First-principles data

Within LDA, rock-salt RbI (at 2 gigapascals) is found to have an electron band mass of 0.28 m_e. Measurements on RbI (Fm-3m) at ambient pressure find an electron mass of 0.72 m_e (polaron mass, cyclotron resonance).
ordered CdTe₀.₇₅S₀.₂₅ (Cm) was studied in PBE+D3, where its electron band mass equals 0.07 m_e.
CsAu (Pm-3m) (+2.4% biaxial strain in (110), no Poisson relaxation) was studied in RPBE+D3 (remark: doubtful), where its electron band mass equals 0.33 m_e.
Within LDA, wurtzite ZnS (P6₃mc) is found to have an electron band mass of 0.17 m_e. Experiment gives it an electron mass of 0.28 m_e (experimental value quoted from Madelung's 1992 compilation).